DFT results

Task: estimate the r2SCAN+rVV10 result for (H3O)BPO4(OH)·3H2O (P1).
Answer: computed E_g (direct) 6.46 eV

Q: What does HSE06 give for sulvanite-type Cu3TaTe4?
A: The computed E_g (direct) is 2.32 eV and the density is 6.70 g/cc.

Q: What does HSE06 give for GeSi3As (P-3m1)?
A: The computed E_g (direct) is 0.92 eV.

Q: What does HSE06 give for Ba3Tm2O6 (R-3m) (remark: 4f levels left out)?
A: The computed E_g (direct) is 4.08 eV.

Task: estimate the HSE06 result for Lu2CSe (R-3m).
Answer: computed E_g (direct) 0.89 eV

Q: What does HSE06 give for K2Cd(SeO3)2 (R-3m)?
A: The computed E_g (direct) is 5.69 eV, the density is 4.09 g/cc and the formation energy ΔE_cp relative to the most competing phases is -14 meV per atom.

Task: estimate the r²SCAN result for LiMgRhCl6 (P2/c).
Answer: computed E_g (direct) 2.11 eV

Q: What does HSE06 give for VI2 (Pnnm)?
A: The computed E_g (direct) is 3.12 eV.

Q: What does HSE06 give for TlAgSe (Pnma)?
A: The computed E_g (direct) is 1.19 eV.

Task: estimate the r²SCAN result for RbV2O5 (Cc).
Answer: computed E_g (direct) 1.27 eV

Q: What does r²SCAN give for LiCl (P42/mnm)?
A: The computed E_g (direct) is 6.61 eV.
Experimentally, LiCl (NaCl structure, Fm-3m) has a band gap of 9.4 eV.

Task: estimate the PBE result for calcite-type LuBO3.
Answer: computed E_g (direct) 5.37 eV

Q: What does r2SCAN+rVV10 give for CsIrO4 (Ima2)?
A: The computed E_g (direct) is 1.11 eV.

Q: What does HSE06 give for GaAl3N4 (I-42m)?
A: The computed E_g (direct) is 4.62 eV.
In experiments on Al0.75Ga0.25N (alloy, wurtzite, P63mc), the band gap is 5.25 eV (film, 300 K, deep-UV photoluminescence).

Task: estimate the r2SCANh result for MgBeH4 (Cmcm).
Answer: computed E_g (direct) 4.77 eV, density 1.17 g/cc and formation energy ΔE_cp relative to the most competing phases 13 meV per atom

Task: estimate the HSE06 result for Sr2VSeS4 (P-1).
Answer: computed E_g (direct) 2.05 eV

Q: What does r2SCAN+U+rVV10 give for MnNbI4Cl2 (C2)?
A: The computed E_g (direct) is 0.59 eV.

Q: What does PBE0 give for Cs2PbZnF6 (P-3m1)?
A: The computed E_g (direct) is 6.65 eV, the density is 4.66 g/cc and the formation energy ΔE_cp relative to the most competing phases is 60 meV per atom.

Q: What does HSE06 give for NaPF6 (Cmc21)?
A: The computed E_g (direct) is 9.93 eV.

Task: estimate the HSE06 result for K2CuAuCl6 (P-1).
Answer: computed E_g (direct) 0.68 eV

Q: What does HSE06 give for TcBr4 (P2/c)?
A: The computed E_g (direct) is 2.26 eV.

Q: What does HSE06 give for SiHS (R-3)?
A: The computed E_g (direct) is 4.23 eV.

Q: What does r²SCAN give for Rb2PdF4 (P4/mmm)?
A: The computed E_g (direct) is 2.08 eV.

Q: What does r²SCAN give for inverse spinel Mg2SnO4 (Imma)?
A: The computed E_g (direct) is 3.46 eV.

Task: estimate the r²SCAN result for BeNb2N4 (I-4).
Answer: computed E_g (direct) 1.26 eV

Task: estimate the HSE06 result for Li2Yb8O9 (R-3m).
Answer: computed E_g (direct) 0.76 eV

Task: estimate the r2SCAN+rVV10 result for Rb2Sn2O5 (C2/m).
Answer: computed E_g (direct) 2.04 eV

Task: estimate the HSE06 result for InTe2O5F (C2221).
Answer: computed E_g (direct) 4.80 eV

Task: estimate the HSE06 result for AgMoO2F4 (P-1).
Answer: computed E_g (direct) 2.57 eV and density 3.77 g/cc

Q: What does HSE06 give for Cu3Hg2S2Cl3 (C2/m)?
A: The computed E_g (direct) is 1.83 eV.

Task: estimate the HSE06 result for Cs2LaNpO6 (Fm-3m).
Answer: computed E_g (direct) 2.95 eV

Q: What does HSE06 give for K3InP2 (Ibam)?
A: The computed E_g (direct) is 1.56 eV.